The (110) surface plane of As₂BaSe₆Te₂ in P1̄, No. 2 (thickness t = 13.0 Å) was studied in r2SCAN, where its surface energy per unit area equals 0.15 J/m². Within r2SCAN, substitutional S on the C site (site 2 of 2) in C₃Hf₈N₂ in C2/m, No. 12 (1 of 6 replaced) is found to have a unit-cell edge length a of 11.30 Å, a lattice parameter b of 6.526 Å, a c lattice constant of 5.679 Å, an average distance from the impurity site to the 6 nearest atoms of 2.414 Å and a relative change in mean atomic volume of 2.095 %. Within PET-OMAD-S (machine-learned potential), PtRu₆ in P3̄m1, No. 164 is found to have a formation energy from the elements of 0.02 eV per atom. Within HSE06, RbKMn2F6 in I-42m (remark: not the ground state) is found to have a calculated E_g of 3.93 eV. Within HSE06, neutral Ca on the Lu site in CaLu₂O₄ in Fd3̄m, No. 227 (vs. pure elements, 28 atoms/cell) (remark: doubtful: it includes the strain energy of another functional's geometry) is found to have a ΔE_f of 5.06 eV. Substitutional Ni on the Mn site in Al₈CaMn₄ in I4/mmm, No. 139 (12.5% Ni-doped) was studied in HSE06, where its near-Fermi-level density of states (DOS, window half-width ≈ 0.4 eV) equals 0.336 states/eV per atom, its spin polarization near the Fermi level equals -34.60 %, its cell spin magnetic moment equals 25.16 μB and its max. atomic spin moment m_s equals 3.905 μB. The (100) surface plane of Hg₂MgSe₃ in Imm2, No. 44 (thickness t = 10.8 Å) was studied in HSEsol, where its calculated smallest valence-to-conduction band gap at the same k-point equals 1.718 eV. Within PBEsol, substitutional Ga on the B site in BLiO₃Sr in P2₁/c, No. 14 (1 of 4 replaced) is found to have a substitution energy E_sub of 3.73 eV. Neutral In on the As site (site 2 of 3) in As₅In₈N₃ in Pmm2, No. 25 (vs. pure elements, 32 atoms/cell) was studied in r2SCAN+D3(BJ), where its ΔE_f equals 2.03 eV. Within EAM (force field), Co₃FePd₂ in P3m1, No. 156 is found to have a lowest optical phonon frequency at Γ (imaginary shown as negative) of 51.59 cm⁻¹. Within optPBE-vdW, the (010) surface plane of Pb₅SSe₂Te₂ in C2/m, No. 12 (thickness t = 4.4 Å) (remark: doubtful: it includes the strain energy of another functional's geometry) is found to have a surface energy per unit area of 0.31 J/m². Be2Cu4SnGeS8 in C2 was studied in r2SCAN (remark: doubtful), where its electron effective mass m* equals 0.27 m_e. Within r2SCAN, a (110) film of Sc4RhGa3 (about 9 Å thick, with Sn for the outermost Ga) is found to have an E_vac − E_F of 4.25 eV. The (101) surface plane of AgLaY₄ in P4/mmm, No. 123 (thickness t = 10.4 Å) was studied in HISS+SOC, where its E_vac − E_F equals 3.06 eV. AgAuIn₂Mg₂Te₆ in P1, No. 1 was studied in HSE06, where its atomic volume equals 33.7 Å^3/atom. The (100) surface of GaSb in I-4m2 (8.2 Å film) was studied in HSE06, where its near-Fermi-level density of states (DOS, window half-width ≈ 0.2 eV) equals 0.312 states/eV per atom. Within vdW-DF-C09, substitutional As on the Se site (site 1 of 3) in Hg₂S₅Se₃Zn₆ in R3m, No. 160 (1 of 9 replaced) (remark: doubtful: it includes the strain energy of another functional's geometry) is found to have a substitution energy E_sub of 1.98 eV. As measured, GaNi2Sc (Fm-3m) has a = 6.025 Å (diffraction). Within r2SCAN, L21 GaNi₂Sc is found to have a unit-cell edge length a of 5.987 Å. Substitutional O on the N site (site 2 of 4) in Al₅Ga₂N₇ in Imm2, No. 44 (7.14% O-doped) was studied in r2SCAN, where its cell spin magnetic moment equals 0.974 μB and its max. atomic spin moment m_s equals 0.045 μB. Pt substituting for Au in MnPd9Au2 in P4/mmm (1 in 8) was studied in PBEsol, where its near-Fermi-level density of states (DOS, window half-width ≈ 0.4 eV) equals 1.204 states/eV per atom, its spin polarization near the Fermi level equals 6.35 %, its cell spin magnetic moment equals 20.8 μB and its max. atomic spin moment m_s equals 3.931 μB. Within r2SCAN-L, CeP₂Ru₂ in I4/mmm, No. 139 is found to have a near-Fermi-level density of states (DOS, window half-width ≈ 0.4 eV) of 1.087 states/eV per atom. A neutral vanadium vacancy in Ru₃V₂ in I4/mmm, No. 139 (25-atom supercell, V-rich conditions) was studied in r2SCAN, where its ΔE_f equals 2.14 eV. Within optB86b-vdW+SOC, the (001) surface of CmAs in Fm-3m (14.5 Å film) is found to have a calculated E_g of 0.00 eV. AlCl₂F₂Rb in P4/mmm, No. 123 was studied in r2SCAN, where its unit-cell edge length a equals 3.694 Å, its c lattice constant equals 8.399 Å, its density equals 3.207 g/cc, its mean distance to the closest neighbouring atom equals 2.228 Å and its average bond length from Al to its 4 closest atoms equals 1.847 Å. Fe₂SSe₂ in C2, No. 5 was studied in PBEsol, where its formation energy from the elements equals -0.40 eV per atom. Within r2SCAN, the (010) surface of SrSn5 in Immm (13.9 Å film) (remark: doubtful) is found to have a near-Fermi-level density of states (DOS, window half-width ≈ 0.2 eV) of 0.565 states/eV per atom. A two-dimensional crystal of O₃PdTe in P2₁/m, No. 11 (layer count 2) was studied in HSE06, where its calculated E_g equals 2.46 eV. The (010) surface plane of CdCu₂GeS₃Te in Cm, No. 8 (thickness t = 4.0 Å) was studied in PET-OMAD-S+D3(BJ) (machine-learned potential), where its surface energy per unit area equals 0.75 J/m². Within r2SCAN, Co substituting for Cr in TiCr2 in Fd-3m (25% Co) is found to have a unit-cell edge length a of 6.762 Å, an average distance from the impurity site to the 6 nearest atoms of 2.434 Å and a relative change in mean atomic volume of -2.838 %. Sc4Ni8Pt8Zn3Au in Fmm2 was studied in r2SCAN, where its near-Fermi-level density of states (DOS, window half-width ≈ 0.4 eV) equals 0.613 states/eV per atom and its ΔE_mix vs. Imm2 ScNi₂Pt₂Au and Imm2 ScNi₂Pt₂Zn equals -8.818 meV per atom. Ag₄Au₄Li₃ in Cm, No. 8 was studied in PET-OMAD-S (machine-learned potential), where its Voigt–Reuss–Hill shear modulus equals 33.77 GPa, its Hill-averaged Young's modulus equals 90.51 GPa, its highest zone-center phonon frequency of the computed cell equals 341.2 cm⁻¹, its ΔE_mix vs. C2/m Li₃Au₈ and C2/m Li₃Ag₈ equals -26.68 meV per atom, its Poisson's ratio (Hill) equals 0.340 and its longitudinal sound speed in the polycrystalline material equals 3.442 km s⁻¹. A neutral P vacancy in Li₂Na₂P₂Sr in R3̄m, No. 166 (vs. pure elements, 49 atoms/cell) was studied in MACE-MPA-0+D3(BJ) (machine-learned potential), where its ΔE_f equals 3.21 eV.